1. ordered KCl0.5I0.5 (No. 166): HSE06@PBE theoretical direct gap E_g,dir 5.005 eV
2. F4 K1 Y1 (No. 166): HSE06@PBE theoretical direct gap E_g,dir 9.449 eV
3. tetragonal SrWO4 (001) surface, 11.8 Å thick film: HSE06@PBE theoretical direct gap E_g,dir 6.254 eV
4. ordered InSe0.5S0.5 (No. 160), 2D sheet, 1-layer slab: HSE06@PBE theoretical direct gap E_g,dir 2.531 eV
5. Mg2 O3 Zn1 (001) surface (No. 71), 4.5 Å thick film: HSE theoretical direct gap E_g,dir 1.754 eV
6. Hf3S5Se (Cm): HSE06@PBE theoretical direct gap E_g,dir 1.720 eV [observed: Hf3S5Se (alloy, P-3m1): band gap 1.73 eV (300 K, optical absorption edge)]
7. Rh2O3(II)-type Al2O3 (100) surface, 3.5 Å thick film: r²SCAN theoretical direct gap E_g,dir 3.696 eV [observed: bulk Al2O3 (α, R-3c): band gap 8.8 eV (direct)]
8. LiBC5 (Amm2), (010) surface, 11.5 Å film: r²SCAN theoretical direct gap E_g,dir 1.237 eV